First-principles data

In experiments on unstrained MgAuGa (P-62m), the volume is 17.62 Å³/atom (296 K, diffraction). MgAuGa (P-62m) (+1% biaxial strain in the (11-20) plane) was studied in DFT-r2SCAN, where its volume equals 17.8 Å³/atom. Na2SO (P31m) was studied in MACE-MPA-0 (machine-learned potential), where its elastic constant C44 equals 12.29 GPa. Within rev-vdW-DF2, PbZnGeSe4 (I-4) is found to have a hole mass (harmonic mean over directions) of 0.845 m_e. Within PET-MAD-S 1.6 (machine-learned potential), RbAgI2 (P-3m1) (P = 4 GPa) (remark: without LO-TO splitting) is found to have a highest zone-center phonon frequency of 133 cm-1. Within PBE+U, K3CaNi2F9 (P4/mmm) is found to have a largest spin moment on one atom of 1.850 μB. In6PAs3Sb2 (Cm) was studied in DFT (LDA), where its density of states within about 0.4 eV of the Fermi level equals 0.353 states/eV per atom. Experiment gives HgO (P3221) a formation enthalpy of -21.4 kcal/mol (hexagonal, 298 K). Within PBE+D3(BJ), HgO (mercuric oxide) (P3221) is found to have a formation energy of -0.33 eV/atom. Within PW91, Fe2Co3Au3 (Pmmm) (at 8 GPa) is found to have a density of states within about 0.2 eV of the Fermi level of 0.786 states/eV per atom, a spin polarisation near the Fermi level of -64.05 % and a largest spin moment on one atom of 2.962 μB.